DFT results

Formula; Space group; measured; Method; Theoretical widest gap near the Fermi level [eV]; Theoretical gap between filled and empty levels [eV]
orthorhombic WBa2O5; Pnma, orthorhombic; band gap = 3.9 eV (powder, UV-vis diffuse reflectance); TM; 2.940; 2.940